Simulation summary

Within LDA, 3C-SiC (+2.4% uniaxial strain along [110], other dimensions held) is found to have a calculated minimum vertical band gap of 4.281 eV. As measured, unstrained SiC (3C, F-43m) has a smallest direct gap of 6.0 eV (298 K).
Within PBEsol, B2 ScAg (space group Pm-3m) (at 5 GPa) is found to have an a-axis length of 3.328 Å, a ρ of 6.885 g/cm3, a nearest-neighbor distance averaged over all atoms of 2.882 Å, a shortest center-to-vertex distance in the Ag coordination polyhedron of 2.882 Å, a maximum first-shell bond length around silver of 2.882 Å and a ΔV/V0 of -4.716 %. As measured, ScAg (CsCl type, Pm-3m) at ambient pressure has a = 3.412 Å (298 K).
zincblende CdSe (at 2 GPa) was studied in Stillinger-Weber (force field), where its volume per atom equals 26.7 A^3/atom. In the lab, CdSe (P63mc) at ambient pressure shows a volume of 28.05 Å³/atom (diffraction).
Hf3TiN4 (space group Pm-3m) was studied in LDA (VWN), where its density of electronic states g(E) within roughly 0.2 eV on either side of the Fermi level equals 0.368 states/eV per atom.
Within PBE, AlBaGeH (space group P3m1, #156) (+1% biaxial strain in the (0001) plane) is found to have an electron effective mass m* of 0.25 m_e.
Within PBE, rocksalt RbBr (space group Fm-3m, #225) (at 3 GPa) is found to have a volume per atom of 36.5 A^3/atom. As measured, RbBr (Fm-3m) at ambient pressure has a volume of 40.65 Å³/atom (diffraction).
TaVC2 (space group P-3m1) was studied in r2SCAN, where its formation enthalpy equals -0.33 eV/atom.
Li3NaTe2 (space group Pn-3m, #224) was studied in PBEsol, where its mh* (harmonic average over directions) equals 0.509 m_e, its Voigt–Reuss–Hill shear modulus equals 13.60 GPa, its polycrystalline Young's modulus (Hill) equals 34.53 GPa, its frequency of the highest optical mode at Γ in the computed cell equals 341.6 cm-1, its ΔE_mix vs. Fm-3m Li2Te and Fm-3m Na2Te equals 48.26 meV per atom and its Poisson's ratio from the Hill-averaged bulk and shear moduli equals 0.270.